Volume, by material and method

C3H3O3N7 (P-1): expt.: 10.86 Å³/atom (150 K, diffraction) | calculated: HSE06+D3 11.02 Å³/atom; rVV10 10.7 Å³/atom; r2SCAN+rVV10 10.41 Å³/atom
Zr2Ag (I4/mmm): expt.: 21.08 Å³/atom (diffraction) | calculated: DFT (PBEsol) 20.56 Å³/atom; r2SCAN meta-GGA 21.3 Å³/atom; PBE0 21.42 Å³/atom
RbPuP2S7 (P21/c): expt.: 24.93 Å³/atom (diffraction) | calculated: r2SCAN meta-GGA 25.73 Å³/atom
C2H14N2O6P2 (P21/c): expt.: 9.12 Å³/atom (293 K, diffraction) | calculated: r2SCAN+rVV10 8.6 Å³/atom
Na2Co2(C2O4)3·2H2O (P21/c): expt.: 11.28 Å³/atom (293 K, diffraction) | calculated: r2SCAN+U+rVV10 10.89 Å³/atom
C9H10Cl2N2 (P-1): expt.: 10.64 Å³/atom (295 K, diffraction) | calculated: r2SCAN+rVV10 10.04 Å³/atom
LaVO3 (Pm-3m): expt.: 11.96 Å³/atom (diffraction) | calculated: PET-OMat-S (machine-learned potential) 12.41 Å³/atom; DFT (PBEsol) 11.32 Å³/atom; SevenNet-l3i5 (machine-learned potential) 12.42 Å³/atom
RbAuBr3 (C2/m): expt.: 33.93 Å³/atom (diffraction) | calculated: PBE0 37.1 Å³/atom; r2SCAN meta-GGA 34.01 Å³/atom; DFT (PBE) 36.54 Å³/atom
Na2In2GeSe6 (Cc): expt.: 28.33 Å³/atom (293 K, diffraction) | calculated: DFT (PBEsol) 28.55 Å³/atom; r2SCAN meta-GGA 29.26 Å³/atom; DFT (PBE) 30.5 Å³/atom
Sr2Pb2CuFeO6 (Pnc2): expt.: 15.34 Å³/atom (diffraction) | calculated: r2SCAN+U 15.53 Å³/atom; HSE06 hybrid DFT 15.57 Å³/atom
RbNdO2 (R-3m): expt.: 18.70 Å³/atom (diffraction) | calculated: DFT (PBEsol) 17.93 Å³/atom; MS-B86bl 19.17 Å³/atom; r2SCAN meta-GGA 18.88 Å³/atom
BaAg2SnSe4 (I222): expt.: 27.81 Å³/atom (298 K, diffraction) | calculated: DFT (PBEsol) 27.19 Å³/atom; r2SCAN meta-GGA 28.62 Å³/atom; DFT (PBE) 29.52 Å³/atom
C4H10O (P1): expt.: 7.99 Å³/atom (110 K, diffraction) | calculated: r2SCAN+D3(BJ) 7.223 Å³/atom; DFT-LDA 6.566 Å³/atom; vdW-DF3-opt1 7.139 Å³/atom
jeppeite (K2Ti6O13) (C2/m): expt.: 12.73 Å³/atom (diffraction) | calculated: HSE06 hybrid DFT 12.62 Å³/atom; DFT (PBE) 13.01 Å³/atom; PBE0 12.61 Å³/atom
alpha-BaAlF5: expt.: 13.55 Å³/atom (diffraction) | calculated: r2SCAN meta-GGA 13.41 Å³/atom; HSE06 hybrid DFT 13.94 Å³/atom
C18H18Cl2F4N2Pd (P-1): expt.: 11.18 Å³/atom (291 K, diffraction) | calculated: r2SCAN+rVV10 10.29 Å³/atom